DFT (r2SCAN) gives monoclinic Cu<sub>2</sub>MgAl<sub>2</sub>Te<sub>5</sub> (space group Cm) a volume of 28.6 Å³/atom.

DFT (r2SCAN) gives monoclinic FeTaO<sub>4</sub> (space group P2/c) a density of 7.65 g/cm³, an energy above competing phases of 2 meV/atom and a cohesive energy of 6.50 eV/atom.

DFT (PBE) gives orthorhombic MnFe<sub>3</sub>B<sub>4</sub> (space group Pmc2<sub>1</sub>) a net magnetic moment of 0.68 μB/atom.

DFT (LDA) gives cubic Rh<sub>3</sub>H<sub>8</sub> (space group Pm-3m) a reflectance at 58.4 nm by TDDFT of 16.7 %, a reflectance at 30.4 nm by TDDFT of 1.21 %, a depth of absorption at 58.4 nm by TDDFT of 8.1 nm and a depth of absorption at 30.4 nm by TDDFT of 16.7 nm.

DFT (r2SCAN) gives orthorhombic W<sub>2</sub>Re<sub>4</sub>B<sub>3</sub> (space group Ibam) a density of 18.01 g/cm³, a cohesive energy of 7.43 eV/atom and a states at Fermi level of 0.424 per eV per atom.

r2SCAN+U predicts that HgAlCrF5 (space group C2/c) has a net magnetic moment of 0.00 μB/atom.

hybrid DFT (HSE06) gives tetragonal AlBAs<sub>2</sub> (space group I-42d) a theoretical least direct gap of 1.43 eV, a density of 4.37 g/cm³ and an energy above competing phases of 150 meV/atom.

r2SCAN+U predicts that Mn3Br5 (space group Pm) has a density of 4.18 g/cm³ and an energy above competing phases of 97 meV/atom.

DFT (r2SCAN) gives triclinic AlCrVO<sub>7</sub> (space group P-1) (treated as non-magnetic) a volume of 12.7 Å³/atom.

r2SCAN+U predicts that monoclinic NiV<sub>2</sub>O<sub>6</sub> (space group C2/m) has a volume of 11.0 Å³/atom. In the lab, NiV2O6 (P-1) shows a volume of 10.88 Å³/atom (diffraction).

r2SCAN+D3 gives β-MgC<sub>2</sub>O<sub>4</sub>·2H<sub>2</sub>O (space group Fddd) a net magnetic moment of 0.00 μB/atom.

r2SCAN+rVV10 gives CsAuBr4 (space group C2/c) a formation energy of -0.88 eV/atom.